Calculated properties

DFT (LDA) gives RhNiCl₆ (space group C2) a magnetization M of 0.13 μ_B/atom.
LDA+U gives Ba3NiTa2O9 (space group P-3m1) a magnetization M of 0.13 μ_B/atom.
DFT-PBEsol predicts that Mn₂PI (space group R3̄m) (on the lattice of Mn2PBr) has a magnetization M of 1.23 μ_B/atom.
DFT-HSE06 gives CrMo₃N₄ (space group C2/m) (+1% uniaxial strain along [0001]) a magnetization M of 0.00 μ_B/atom.
PW91 gives FeCo (space group R-3m) (on the lattice of FePd) a magnetization M of 2.24 μ_B/atom. When unstrained FeCo (Pm-3m) is measured, the saturation moment per atom is 2.42 μB (ordered alloy).
WC gives Ni₅Pt₃MnFe₃ (space group Pmmm) a magnetization M of 1.38 μ_B/atom.
PBE+U gives NiSn₂B₂O₆ (space group P2₁/c) a magnetization M of 0.18 μ_B/atom.
DFT-PBEsol gives CoFe₂Ru (space group P4/mmm) a magnetization M of 1.84 μ_B/atom.
optB88-vdW predicts that WReSe4 (space group P-6m2) has a magnetization M of 0.09 μ_B/atom.
DFT-r2SCAN gives VMn₃GeO₇ (space group P6₃) a magnetization M of 0.00 μ_B/atom.
DFT-PBE predicts that CrHf₃N₄ (space group C2/m) has a magnetization M of 0.10 μ_B/atom.
DFT-PBEsol gives CrLaGe₃ (space group P6₃/mmc) (-3% biaxial strain in the (0001) plane) a magnetization M of 0.24 μ_B/atom. Measurements on unstrained CrLaGe3 (hexagonal, P63/mmc) find a saturation moment per atom of 0.25 μB.
WC gives CrZrN₂ (space group P3̄m1) (remark: not the ground state) a magnetization M of 0.59 μ_B/atom.
LAK predicts that TiCrCN (space group Cm) has a magnetization M of 0.00 μ_B/atom.
DFT-r2SCAN gives GaEuO₃ (space group C2/m) (+1.6% uniaxial strain along [100]) a magnetization M of 1.20 μ_B/atom.
DFT-PBEsol gives CoFeB₂ (space group I4̄m2) (+1% uniaxial strain along [100], other dimensions held) a magnetization M of 0.38 μ_B/atom.
DFT-PBEsol predicts that RuZrBa₂O₆ (space group Fm3̄m) (-3% biaxial strain in the (001) plane, other dimensions held) has a magnetization M of 0.20 μ_B/atom.
DFT (LDA) gives RuZrSr₂O₆ (space group P4/mcc) a magnetization M of 0.00 μ_B/atom.
vdW-DF-C09 gives CuMnV2Te7 (space group C2) a magnetization M of 0.40 μ_B/atom.
PW91 gives NiPd₃Co₂Fe₂ (space group P2/m) (+0.8% biaxial strain in the (001) plane) a magnetization M of 1.44 μ_B/atom.
DFT-PBE gives C15 Mn₂Zr (space group Fd3̄m) a magnetization M of 0.47 μ_B/atom.
DFT-PBE gives manganese gallium nitride (space group P4/mmm) (+3% biaxial strain in the (001) plane) (remark: not the ground state) a magnetization M of 0.00 μ_B/atom.
r2SCAN+rVV10 predicts that half-Heusler MnNiSb has a magnetization M of 1.35 μ_B/atom. Experimentally, it has a saturation moment per atom of 1.33 μB (C1_b half-Heusler).
DFT-PBEsol gives ZnNi₂O₄ (space group I4₁/a) (on the lattice of Cu2ZnO4) a magnetization M of 0.28 μ_B/atom.